First-principles data

CoMn (Pm-3m); vdW-DF-cx; magnetic moment 2.0 μB per atom
Mn2OsC6As6 (P-31m); DFT (LDA); magnetic moment 0.7 μB per atom
Ba2NiSeO6 (Fm-3m); DFT-HSE06 (remark: not the ground state); magnetic moment 0.2 μB per atom
TiCd2 (P6/mmm); DFT-PBEsol; magnetic moment 0.0 μB per atom
EuAgSF (P4/nmm); HSE12s; magnetic moment 1.8 μB per atom
VAu2 (Cmcm); DFT-r2SCAN; magnetic moment 0.0 μB per atom
Ti2Ge2O7 (C2/m); DFT-PBEsol; magnetic moment 0.0 μB per atom
Fe2CoPt3 (P2/m); r²SCAN+rVV10; magnetic moment 1.6 μB per atom
AlV3O6 (R3); SOGGA (remark: not the ground state); magnetic moment 0.6 μB per atom
YbLuCo4 (I-4m2); optB88-vdW (remark: 4f moments left out); magnetic moment 0.4 μB per atom
NiNO2F6 (Cmmm), at 1.5 GPa; rVV10; magnetic moment 0.1 μB per atom
FePt2 (Immm); DFT (LDA); magnetic moment 1.1 μB per atom
Cd2Mn2SeTe3 (P3m1); PBEsol+SOC (remark: not the ground state); magnetic moment 1.2 μB per atom
NbWCr2 (Fm-3m), on the lattice of VWCr2; DFT (LDA); magnetic moment 0.0 μB per atom
MnSnO3 (R-3), on the lattice of MgSnO3; DFT (LDA); magnetic moment 1.0 μB per atom
Mg5TiSn2 (C222); SOGGA; magnetic moment 0.1 μB per atom
TiCu7 (Fm-3m); r²SCAN+rVV10; magnetic moment 0.1 μB per atom
L12 MnNi3 (Pm-3m), +0.8% biaxial strain in the (001) plane; DFT-r2SCAN; magnetic moment 1.4 μB per atom; vs experiment: unstrained MnNi3 (Cu3Au type, Pm-3m): saturation moment per atom 1.1 μB (0 K, ordered)
MnFeO3 (R3); DFT-r2SCAN; magnetic moment 0.8 μB per atom
Ni5Ge (Cmmm); DFT-PBEsol; magnetic moment 0.1 μB per atom
Pd2Ni (I4/mmm); vdW-DF-C09; magnetic moment 0.5 μB per atom
L12 Ni3Al, +1.6% biaxial strain in the (001) plane; WC; magnetic moment 0.1 μB per atom; vs experiment: unstrained Ni3Al (L12, Pm-3m): saturation moment per atom 0.0575 μB
Heusler Co2FeSn; WC; magnetic moment 1.4 μB per atom; vs experiment: Co2FeSn (Fm-3m): saturation moment per atom 1.295 μB (film, 5 K, magnetometry)
τ-MnAl (P4/mmm), +1% uniaxial strain along [100]; r²SCAN+SOC; magnetic moment 1.4 μB per atom
FeAu2Rh (I-4m2), at 4 GPa; DFT-PBEsol; magnetic moment 1.0 μB per atom
MnPtNi2 (C2/m); WC; magnetic moment 1.2 μB per atom
Cu2MoBr6 (R-3), +1.2% biaxial strain in the (0001) plane; HSE06+D3(BJ); magnetic moment 0.2 μB per atom
rutile VO2, +1% uniaxial strain along [110]; DFT-PBEsol; magnetic moment 0.3 μB per atom
full-Heusler TiFe2Ge, on the lattice of TiFe2Si; DFT-r2SCAN; magnetic moment 0.0 μB per atom
Fe7Al2 (P-3m1), at 6 GPa; DFT-PBEsol; magnetic moment 1.4 μB per atom
Co4AlSi3 (Im-3m); LDA (VWN); magnetic moment 0.3 μB per atom
Mn2F3I (Cm); r²SCAN+D3(BJ) (remark: not the ground state); magnetic moment 1.7 μB per atom